Simulation summary

HfO2 [Pbca] by DFT (PBEsol) -> volume 11 Å³/atom [expt.: volume 11.04 Å³/atom (diffraction)]
ordered In1.5Ga0.5O3 [#146] by DFT (PBEsol) -> volume 12 Å³/atom
Mg9ZnCd2O12 [C2/m] by DFT (PBE) -> volume 10 Å³/atom
Zr4CP4 [#139] by PET-MAD-S 1.6 (machine-learned potential) -> volume 24 Å³/atom
hexagonal cadmium selenide by PBE+D3(BJ) -> volume 29 Å³/atom [expt.: volume 28.05 Å³/atom (diffraction)]
TiHfCN [#123] by DFT (PBE) -> volume 11 Å³/atom
Pb3CGe2 [#22] by PET-OMAD-S (machine-learned potential) -> volume 27 Å³/atom
ordered WTe1.5Se0.5 [#156] by optB86b-vdW -> volume 24 Å³/atom
B1 rubidium bromide by DFT (PBEsol) -> volume 40 Å³/atom [expt.: volume 40.65 Å³/atom (diffraction)]
Pb2GeSi9C12 [P3m1] by PET-MAD-S 1.6 (machine-learned potential) -> volume 12 Å³/atom
bismuth-I by DFT (LDA) -> volume 34 Å³/atom [expt.: volume 35.39 Å³/atom (diffraction)]
IrWO5 (iridium tungsten oxide) [#38] by DFT (PBEsol) -> volume 13 Å³/atom
ordered In0.5Al0.5P0.5Sb0.5 [#6] by DFT (PBE) -> volume 28 Å³/atom
boron nitride [#187] by DFT (LDA) -> volume 8 Å³/atom [expt.: BN (F-43m): volume 5.91 Å³/atom (diffraction)]
dizirconium silicide [#140] by DFT (PBEsol) -> volume 19 Å³/atom [expt.: volume 19.29 Å³/atom (diffraction)]
SnGe5 (tin germanide) [#44] by DFT (PBEsol) -> volume 25 Å³/atom